DFT results

Formula, Symmetry, System, Method, Remark, Result, experimental value
rock-salt ScS, Fm-3m, -, "phonons alone in r²SCAN, at 300 K", -, "electron mean free path λ at room temperature (r2SCAN, with any SOC correction) 2.8 nm; phonon-limited electrical resistivity at room temperature (r2SCAN, including any spin-orbit correction) 31.75 uOhm cm", -
rhombohedral Pt3Te8, "R-3, no. 148", -, "Eliashberg theory (on r²SCAN's linear response, with PBEsol's spin-orbit correction)", -, "Sommerfeld coefficient γ (r2SCAN, SOC-corrected where applicable) 11.11 mJ/(mol K²); anisotropic Eliashberg T_c (r2SCAN, with any spin-orbit correction) 1.0 K; r2SCAN electron-phonon coupling constant λ including any spin-orbit correction 0.51; r2SCAN-based isotropic Migdal–Eliashberg critical temperature corrected for spin-orbit interaction where applicable 0.8 K; r2SCAN London penetration depth λ_L in the clean limit, including any SOC correction 157 nm; ξ_clean (r²SCAN, incl. spin-orbit coupling correction, if any) 345 nm", -
MgBe2Te3, Cmc21, "temperature: 900, carriers: electrons, doping: 19", r²SCAN's bands with HSE06's correction to the gap (with spin-orbit coupling), -, calculated band gap with SOC 2.88 eV, -
tetragonal Ni2HfSi3, "I4/mmm, no. 139", -, "r²SCAN, intrinsic part, bands filled at 300 K", -, r2SCAN spin Hall conductivity with spin polarization parallel to the spin current 135 ħ/e S/cm; intrinsic spin Hall conductivity calculated with r²SCAN 1 ħ/e S/cm, -
tetragonal SrLi2GeS4, "I-42m, no. 121", -, r2SCAN meta-GGA, -, formation energy -1.44 eV/atom, -
Y2Ge2O7, P21/c, -, r2SCAN meta-GGA, -, V/N 14.0 Å³ per atom, "Y2Ge2O7 (P43212): volume = 13.01 Å³/atom (295 K, diffraction)"
trigonal ordered Mg0.125Zn0.875O, "P3m1, no. 156", -, r2SCAN meta-GGA, -, ρ 5.36 g/cm^3; formation energy ΔE_cp relative to the most competing phases 12 meV per atom; cohesive energy per atom 3.96 eV/atom, -
tetragonal InNi2Sc2, "P4/mbm, no. 127", -, "r²SCAN+rVV10, for the best-conducting or the mean polarisation", above a zero of ε1 at 2.23 eV that is too damped to count, lowest plasmon energy (best-conducting or mean polarization) 13.66 eV, -
orthorhombic CdCa3O4, "Cmmm, no. 65", -, r2SCAN meta-GGA, -, "phononic thermal conductivity κ_ph parallel to the crystallographic a axis at room temperature from the BTE at the r2SCAN level 9.74 W m⁻¹ K⁻¹; lattice thermal cond. κ_latt ∥ b (T = 300 K, r2SCAN, Boltzmann eq.) 8.80 W m⁻¹ K⁻¹; κ_ph ∥ c (300 K, BTE, r2SCAN) 11.41 W m⁻¹ K⁻¹; phonon mean free path at 50% cumulative lattice thermal conductivity at room temperature (BTE, r2SCAN) 50.6 nm; r2SCAN-BTE orientationally averaged lattice thermal conductivity at room temperature in the isotopically pure limit 10.14 W m⁻¹ K⁻¹; 4-phonon to total scattering rate ratio for heat-carrying modes (phonon BTE, r2SCAN, 300 K) 12.0 %", -
Mg2ZrO4, C2/m, temperature: 300, HSE06 hybrid DFT, -, c-axis κ_l at room temperature obtained by solving the BTE at the HSE06 level 12.53 W m⁻¹ K⁻¹, -
trigonal ZrHfN, "P3m1, no. 156", -, r2SCAN meta-GGA, -, ρ 9.85 g/cm^3; formation energy ΔE_cp relative to the most competing phases 21 meV per atom; cohesive energy per atom 6.99 eV/atom; density of states at the Fermi level 0.86 per eV per atom, -
tetragonal BaCs4I5 (001) surface, "I4/m, no. 87", -, r2SCAN meta-GGA, -, surface energy per unit area 0.09 J/m^2, -
antiperovskite SnY3C, -, -, "Ziman's formula (on r²SCAN's electron-phonon coupling, with PBEsol's spin-orbit correction)", -, (1/ρ)(dρ/dT) of the phonon-limited resistivity at room temperature in r2SCAN with any SOC correction 0.378 % per K, -
monoclinic AgPtCa2, "P2_1/m, no. 11", -, r2SCAN meta-GGA, -, V/N 24.4 Å³ per atom, -
orthorhombic Sc4SbS2, "Cmcm, no. 63", -, r2SCAN meta-GGA, -, formation energy -1.58 eV/atom, -
Zn4Te3S, Pmn21, -, "HSEsol, of the electrons alone, at long wavelengths", -, refractive index anisotropy (Δn) 0.030; refractive index (RI) 2.624, -